{"compound": "cubic Zr3Rh4Al8", "space_group": "Fm-3m, no. 225", "method": "r2SCAN", "compression modulus [GPa]": 160}
{"compound": "hexagonal Y3RhPt2Sn3", "space_group": "P-62m, no. 189", "method": "r2SCAN", "compression modulus [GPa]": 118}
{"compound": "Zr3IrAu2Al3", "space_group": "P-62m", "method": "r2SCAN", "compression modulus [GPa]": 153}
{"compound": "tetragonal HfZr2Ag", "space_group": "P4/mmm, no. 123", "method": "r2SCAN", "compression modulus [GPa]": 106}
{"compound": "FeB", "space_group": "Cmcm", "method": "r2SCAN", "compression modulus [GPa]": 256, "observed": "FeB (Pnma): bulk modulus 248 GPa (powder, X-ray diffraction in a diamond anvil cell to 24 GPa)"}
{"compound": "rhombohedral Ca2Rh3Si", "space_group": "R-3m, no. 166", "method": "r2SCAN", "compression modulus [GPa]": 129}
{"compound": "tetragonal LaZnAl2Si", "space_group": "I4mm, no. 107", "method": "r2SCAN", "compression modulus [GPa]": 85}
{"compound": "hexagonal Sc5ZnIn3", "space_group": "P63/mcm, no. 193", "method": "r2SCAN", "compression modulus [GPa]": 72}
{"compound": "AgAu5Zn6", "space_group": "Immm", "method": "r2SCAN", "compression modulus [GPa]": 128}
{"compound": "triclinic La2Mo2O9 (LAMOX)", "space_group": "P1, no. 1", "method": "r2SCAN", "compression modulus [GPa]": 85}
{"compound": "monoclinic Cu2WO5", "space_group": "C2/m, no. 12", "method": "r2SCAN", "compression modulus [GPa]": 65}
{"compound": "rhombohedral Mg2AuZn3", "space_group": "R-3m, no. 166", "method": "r2SCAN", "compression modulus [GPa]": 90}
{"compound": "cubic CaSn7", "space_group": "Fm-3m, no. 225", "method": "r2SCAN", "compression modulus [GPa]": 50}
{"compound": "tetragonal LaIrPO", "space_group": "P4/nmm, no. 129", "method": "r2SCAN", "compression modulus [GPa]": 123}
{"compound": "orthorhombic ZnMnSnO4", "space_group": "Imma, no. 74", "method": "r2SCAN+U", "compression modulus [GPa]": 152}
{"compound": "tetragonal MgZr3Zn4", "space_group": "I4/mmm, no. 139", "method": "r2SCAN", "compression modulus [GPa]": 101}
{"compound": "monoclinic AgInZrSe3", "space_group": "P21/m, no. 11", "method": "r2SCAN+rVV10", "compression modulus [GPa]": 38}
{"compound": "triclinic C18H20MnN4O6S2", "space_group": "P-1, no. 2", "method": "r2SCAN+rVV10", "compression modulus [GPa]": 23}
{"compound": "tetragonal TiRhPdZn", "space_group": "I-4m2, no. 119", "method": "r2SCAN", "compression modulus [GPa]": 192}
{"compound": "orthorhombic CoPt2", "space_group": "Pnma, no. 62", "method": "r2SCAN", "compression modulus [GPa]": 242}
{"compound": "hexagonal YAg2Ga", "space_group": "P63/mmc, no. 194", "method": "r2SCAN", "compression modulus [GPa]": 88}
{"compound": "LaY2ScSe6", "space_group": "R3", "method": "r2SCAN+rVV10", "compression modulus [GPa]": 62}
{"compound": "triclinic Sc3CrMn8", "space_group": "P1, no. 1", "method": "r2SCAN", "compression modulus [GPa]": 62}
{"compound": "tetragonal Gd2Cu2O2SeS", "space_group": "P4mm, no. 99", "method": "r2SCAN", "compression modulus [GPa]": 93}